First-principles data

Crystal  Space group  System  Theory  Result  expt.
Bi4Sb4S6TeSe5  Pm  -  rev-vdW-DF2  energy of mixing from Bi2Sb2S3Te3 and Bi2Sb2S3Se3 in the R3m structure 5.399 meV/atom  -
rock-salt PbSe  -  -  LDA  volume 27.4 Å³/atom  volume 28.45 Å³/atom (120 K, diffraction)
InGa3Sb4  P-43m  neutral In interstitial, 32-atom cell, from the pure elements  PET-MAD-S 1.6 (machine-learned potential)  formation energy 1.64 eV  -
monoclinic BaBiO<sub>3</sub>  C2/m, #12  nitrogen replacing oxygen (3-fold site), dopant: N, 16.7%  revTPSS  density of states within about 0.4 eV of the Fermi level 0.134 states/eV per atom  -
HfZrSi2O8  I-4  -  PBE  lattice constant a 4.763 Å; lattice constant c 10.60 Å  -
PtCo<sub>2</sub>Si<sub>6</sub>  Immm, #71  -  PBE  lattice constant a 3.850 Å; lattice constant b 5.649 Å; lattice constant c 11.54 Å  -
GeSSe  P2/m, #10  free-standing 2D crystal, 1 layer thick  PBE+D3(BJ)  mean distance to the nearest neighbour 2.469 Å; height between the outermost atoms 3.091 Å; lattice constant a 3.508 Å; lattice constant b 6.055 Å  -
phenacite-type Ge<sub>3</sub>N<sub>4</sub>  -  -  SevenNet-0 (machine-learned potential)  formation energy -0.12 eV/atom  Ge3N4 (phase not stated): formation enthalpy -65.3 kJ/mol, or -0.0967 eV/atom (298 K)
BaMg<sub>4</sub>Y  P-6m2, #187  -  PBEsol  density of states within about 0.4 eV of the Fermi level 0.939 states/eV per atom  -
ordered Ge<sub>0.25</sub>Si<sub>0.75</sub>O<sub>2</sub>  Cmmm, #65  neutral germanium-on-silicon antisite (site 2 of 2), 24-atom supercell, elemental reference states  MACE-MPA-0 (machine-learned potential)  formation energy 3.18 eV  -
SnSi<sub>2</sub>CGe<sub>2</sub>  Cm, #8  (010) facet, slab thickness = 3.7 Å  PBE  electron affinity 4.06 eV  -
B1 KI  -  neutral oxygen interstitial, supercell of 32 atoms  PBE0  computed widest gap near the Fermi level 4.750 eV; computed gap between filled and empty levels 4.750 eV  undoped KI (rocksalt, Fm-3m): band gap 6.0 eV
PbSn<sub>4</sub>Se<sub>5</sub>  I4/mmm, #139  (110) facet, slab thickness = 6.0 Å  PBE  computed smallest direct gap 0.626 eV  -
Zr2AlC MAX phase  P63/mmc  neutral Zr-on-Al antisite, 32-atom cell  r2SCAN  mean outward shift of the defect site's first shell of neighbours 0.019 Å; largest shift of a host atom 0.149 Å  -
ordered Mg<sub>0.5</sub>Zn<sub>0.5</sub>Br<sub>2</sub>  P2/m, #10  free-standing 2D crystal, number of layers: 2  PET-MAD-S 1.6+D3(BJ) (machine-learned potential)  cleavage energy 0.24 J/m2  -
Hf<sub>2</sub>Zr<sub>2</sub>TiAlN<sub>6</sub>  C2, #5  -  PBEsol  mean distance from Ti to its 6 nearest neighbours 2.222 Å; mean distance from Al to its 6 nearest neighbours 2.095 Å  -